rhombohedral Mg6As3Bi [R-3m] (-1.5% biaxial strain in the (0001) plane) was studied in DFT-PBEsol, where its volume equals 24.6 Å3/atom.

As measured, MnTa2O6 (Pbcn) has a volume of 11.71 Å³/atom (diffraction). tetragonal manganese tantalate [P4_2/mnm] was studied in PET-OMat-S (machine-learned potential), where its volume equals 12.2 Å3/atom.

Within DFT-PBE, orthorhombic SiGe [Imm2] is found to have a volume of 22.0 Å3/atom.

Within DFT-PBEsol, Mn2Cu3 [C2/m] (+1% biaxial strain in the (001) plane) is found to have a volume of 12.0 Å3/atom.

Within PET-OMat-S (machine-learned potential), tetragonal Ga2MgGeN4 [I-4] (+1.5% biaxial strain in the (001) plane) is found to have a volume of 12.1 Å3/atom.

Within DFT-r2SCAN, Ba4PbHf5O15 [P4/mmm] is found to have a volume of 14.3 Å3/atom.

Within DFT-PBEsol, monoclinic Sn3Si2C3 [Pm] is found to have a volume of 16.9 Å3/atom.

Within PET-OMat-S (machine-learned potential), SrCaCu2O4 [P4/mmm] (-2% biaxial strain in the (110) plane) is found to have a volume of 12.4 Å3/atom.

As measured, TiO2 (P42/mnm) has a volume of 10.38 Å³/atom (diffraction). Within DFT-PBEsol, titania-II is found to have a volume of 10.2 Å3/atom.

In the lab, SnSe2 (P-3m1) at ambient pressure shows a volume of 25.64 Å³/atom (diffraction). Within PBE+D3(BJ), 1T-tin(IV) selenide (at 1 GPa) is found to have a volume of 24.8 Å3/atom.

Within DFT-PBEsol, tetragonal NiCo2Fe [P4/mmm] is found to have a volume of 10.6 Å3/atom.

Experimentally, Al (Fm-3m) at ambient pressure has a volume of 16.41 Å³/atom (diffraction). Within DFT-r2SCAN, Al [Im-3m] (at 2 GPa) is found to have a volume of 15.7 Å3/atom.

Within PET-MAD-S 1.6 (machine-learned potential), monoclinic Al3B3N5P [Cm] is found to have a volume of 10.5 Å3/atom.

Within WC, monoclinic NbTaP4 [Cm] is found to have a volume of 15.7 Å3/atom.

Measurements on InN (P63mc) find a volume of 15.39 Å³/atom (diffraction). Within GFN1-xTB (tight binding), rock-salt indium(III) nitride is found to have a volume of 14.3 Å3/atom.

In the lab, unstrained Ga2Pt (Fm-3m) shows a volume of 17.21 Å³/atom (diffraction). Within vdW-DF-cx, fluorite-type Ga2Pt (-0.8% biaxial strain in the (001) plane) is found to have a volume of 17.8 Å3/atom.

Within PET-OMAD-S (machine-learned potential), trigonal AlGa2BAs4 [P3m1] (-4.5% uniaxial strain along [1-100]) is found to have a volume of 20.0 Å3/atom.

Within PET-OMat-S (machine-learned potential), trigonal magnesium silicon arsenide [P3m1] is found to have a volume of 24.7 Å3/atom.

In experiments on Ga3Lu (Pm-3m), the volume is 18.11 Å³/atom (diffraction). AuCu3-type Ga3Lu was studied in MACE-MPA-0 (machine-learned potential), where its volume equals 18.6 Å3/atom.

Experiment gives unstrained BN (P63/mmc) a volume of 9.04 Å³/atom (diffraction). hexagonal boron nitride (-4.5% biaxial strain in the (0001) plane) was studied in rev-vdW-DF2, where its volume equals 8.1 Å3/atom.

Within DFT-PBE, tetragonal Cu2Ca3O4Cl2 [I4/mmm] (+2.4% uniaxial strain along [001]) is found to have a volume of 15.3 Å3/atom.

monoclinic GeSiO4 [P2_1/c] (-0.5% uniaxial strain along [010]) was studied in DFT-PBEsol, where its volume equals 8.6 Å3/atom.

SbVP2I2 [P-6m2] was studied in PBE+D3(BJ), where its volume equals 24.9 Å3/atom.

Within SevenNet-0 (machine-learned potential), monoclinic Nb3TaC2N2 [C2/m] (+1.5% biaxial strain in the (100) plane) is found to have a volume of 11.4 Å3/atom.